Calculated properties

| Crystal | Space group | System | observed | Functional | Remark | Result |
|---|---|---|---|---|---|---|
| YAgSi | P$\bar{6}$2m, #189 | - | - | PET-OMat-S (machine-learned potential) | - | cell volume per atom 20.1 Å^3/atom |
| cubic Laves phase Mg$_2$La | - | - | - | PET-MAD-S 1.6 (machine-learned potential) | - | formation energy -0.17 eV atom⁻¹ |
| Ni$_3$Fe | Pmmn, #59 | +4.5% shear deformation between [100] and [001] | unstrained Fe0.25Ni0.75 (Pm-3m): saturation moment per atom = 1.22 μB (single crystal, 300 K, atomically ordered, volume magnetization) | PW91 | - | net magnetic moment μ 1.13 μB/atom |
| BSbO4 | P3121 | - | - | r2SCAN | doubtful | direction-averaged hole mass m$_h$ (harmonic mean) 2.985 mₑ |
| TiMo | Pm$\bar{3}$m, #221 | - | - | PET-MAD-S 1.6 (machine-learned potential) | - | ΔE relative to Cmme -26.10 meV/atom |
| ordered Sn$_{0.5}$Ge$_{0.5}$O | - | ultrathin sheet, uniaxial strain of +2.4% parallel to the shortest primitive vector | - | WC | - | E$_{vac}$ − E$_{VBM}$ 5.34 eV |
| ordered In$_{0.5}$Ga$_{0.5}$N | P3m1, #156 | at a pressure of 6 GPa | In0.5Ga0.5N (alloy, wurtzite, P63mc): band gap = 1.75 eV (film, 295 K, optical absorption) | GW (G0W0@LDA) | - | calculated bandgap 1.18 eV |
| BiMn$_2$VO$_7$ | Cm, #8 | (001) biaxial strain, ε = +2% | - | PBE0 | - | net magnetic moment μ 0.73 μB/atom |
| Si$_5$C$_3$ | Pm, #6 | at a pressure of 12 GPa | - | r2SCAN | - | unit-cell parameter a 4.879 Å; unit-cell edge length b 2.692 Å; c-axis length 6.771 Å; D$_{calc}$ 3.379 g/cc; average nearest-neighbour interatomic distance 1.817 Å; minimum first-shell coordination distance d$_{min}$ of Si 1.813 Å |
| MnZnTe$_2$ | P$\bar{4}$m2, #115 | (001) biaxial strain, ε = +1.5% | - | PBEsol | - | conduction-band effective mass 0.68 mₑ |
| GeBiSbTe4 | No. 3 | under biaxial strain of +2.4% in the (001) plane | unstrained GeBiSbTe4 (trigonal, R-3m): band gap = 0.2 eV | LDA | - | calculated bandgap 0.00 eV |
| SnGe2SiO8 | Pmmm | - | - | HSE06@PBE | - | calculated bandgap 2.97 eV |
| Li2HgI4 | P-42m | - | - | PBEsol | - | calculated minimum direct energy gap 1.597 eV |
| Pb$_3$HfZr$_2$S$_9$ | Cmmm, #65 | - | - | PBEsol | doubtful | direction-averaged hole mass m$_h$ (harmonic mean) 0.777 mₑ |
| ordered Ge$_{1.5}$Si$_{1.5}$N$_4$ | P$\bar{6}$, #174 | (0001) biaxial strain, ε = +2% | - | PBE | - | lowest Γ-point phonon frequency excluding acoustic modes (imaginary reported as negative) 138.1 1/cm |
| TaTiCo6 | P-6m2 | - | - | PET-OMat-S (machine-learned potential) | - | B$_0$ 207 GPa |
| hexagonal diamond Sn | P6$_3$/mmc, #194 | (11$\bar{2}$0) biaxial strain, ε = -2% | unstrained Sn (α, Fd-3m): band gap = 0.0 eV (0 K) | PBE | - | calculated bandgap 0.00 eV |
| Mn$_6$Pt$_5$Co | Pmmm, #47 | - | - | PBEsol | - | density of states N(E) averaged over approximately E$_F$ ± 0.4 eV 0.593 states/eV per atom; spin polarization ratio near the Fermi energy 1.91 %; maximum local spin moment 3.773 μB |
| AlCu | P$\bar{6}$m2, #187 | with the lattice vectors of CoCu | - | PBEsol | - | average nearest-neighbour interatomic distance 2.467 Å; mean bond length between the Al site and its 12 nearest neighbours 2.498 Å |
| Cd$_3$BiNAs$_2$ | P$\bar{6}$m2, #187 | at a pressure of 3 GPa | - | r2SCAN | - | density of states N(E) averaged over approximately E$_F$ ± 0.2 eV 0.157 states/eV per atom |
| Cs$_2$TlBiBr$_6$ | P4/mmm, #123 | P4/mmm ordering, 67% unlike pairs | - | PBE | - | energy relative to the Fm$\bar{3}$m ordering 40.79 meV/atom |
| NiF$_2$ | - | ultrathin sheet | - | HSE06 | - | net magnetic moment μ 0.67 μB/atom |
| R-phase BiFeO$_3$ | - | - | volume = 12.47 Å³/atom (295 K, diffraction) | MACE-MPA-0 (machine-learned potential) | - | cell volume per atom 13.1 Å^3/atom |
| Co4GeSi3 | R3 | at 1.5 GPa | - | GFN1-xTB (tight binding) | without LO-TO splitting | maximum zone-center phonon frequency (no LO-TO splitting) 419 1/cm |
| TmV2Sn2 | Pbcm | - | - | PBE | - | unit-cell parameter a 9.147 Å; unit-cell edge length b 7.726 Å; c-axis length 5.894 Å |
| Hf2MoN3 | P-3m1 | - | - | PET-MAD-S 1.6 (machine-learned potential) | - | formation energy -1.40 eV atom⁻¹ |
| Al3PAsSb | Cm | +1.5% biaxial strain in the (001) plane | - | PBEsol | - | unit-cell parameter a 13.72 Å; unit-cell edge length b 4.140 Å; c-axis length 5.695 Å; D$_{calc}$ 3.505 g/cc; average nearest-neighbour interatomic distance 2.449 Å; minimum first-shell coordination distance d$_{min}$ of As 2.466 Å |
| Co$_3$NiCu$_3$In | P$\bar{6}$m2, #187 | - | - | PET-OMat-S (machine-learned potential) | - | lowest Γ-point phonon frequency excluding acoustic modes (imaginary reported as negative) 66.65 1/cm |
| Hf$_2$TaS$_5$Se | Cm, #8 | (001) biaxial strain, ε = +1.5% | - | r2SCAN | - | density of states N(E) averaged over approximately E$_F$ ± 0.2 eV 0.293 states/eV per atom |
| YIn$_2$N$_3$ | Immm, #71 | with the lattice vectors of YSc$_2$N$_3$ | - | PET-OMAD-S (machine-learned potential) | - | Voigt–Reuss–Hill shear modulus 113.6 GPa; Young's modulus (Voigt–Reuss–Hill average) 292.3 GPa; ν$_H$ 0.286; longitudinal wave velocity of the polycrystalline aggregate 6.816 km/s; transverse wave speed c$_T$ in a polycrystalline solid 3.729 km/s; θ$_D$ from the mean sound velocity 537.5 K |
| ZrWC | P3m1, #156 | - | - | SevenNet-0 (machine-learned potential) | - | cell volume per atom 14.6 Å^3/atom |
| L12 PdAu$_3$ | - | - | - | r2SCAN | - | density of states N(E) averaged over approximately E$_F$ ± 0.2 eV 0.287 states/eV per atom; average electron speed at the Fermi level 9.257 10⁵ m/s; Voigt–Reuss–Hill shear modulus 19.63 GPa; Young's modulus (Voigt–Reuss–Hill average) 56.60 GPa; elastic stiffness constant C$_{11}$ 174.3 GPa; elastic stiffness constant C$_{12}$ 153.8 GPa |